crystal, symmetry, case, method, remark, maximum zone-center phonon frequency (no LO-TO splitting) [cm-1], experimental value
Sc₃YO, Pm3̄m, pressure: 0.5 GPa, HSE06, without LO-TO splitting, 230, -
CdTiTeO₆, P312, -, HSE06, without LO-TO splitting, 718, -
3R-WS2, R3m, -1.6% uniaxial strain along [1-100], HSE06+D3, without LO-TO splitting, 460, "unstrained WS2 (P63/mmc): highest zone-centre phonon = 438.3 cm⁻¹ (powder, 300 K, infrared reflectance)"
CsKAg₂O₄, C2, (001) plane strained biaxially by -2%, PBEsol, without LO-TO splitting, 589, -
Al₆PAs₂Sb₃, P3m1, -, PBEsol, without LO-TO splitting, 424, -
Cd2GeTe4, I-4, -, optB88-vdW, without LO-TO splitting, 232, -
Ca₃PbS₄, P4/mmm, -, r2SCAN, without LO-TO splitting, 282, -
Ba2Lu2Ag2SeS5, Cm, -, r2SCAN, without LO-TO splitting, 281, -
MgLa2Y, P4mm, +1.6% biaxial strain in the (001) plane, PBEsol, without LO-TO splitting, 203, -
CoBiS, Pmn2₁, (010) plane strained biaxially by +0.75%, HSE06, without LO-TO splitting, 336, -
Nb₂Ge, P6̄2m, -, PET-OMAD-S (machine-learned potential), without LO-TO splitting, 305, -
Ba₄Se₃Te, I4/mmm, "ε_[110] = +1%, uniaxial", r2SCAN+D3(BJ), without LO-TO splitting, 133, -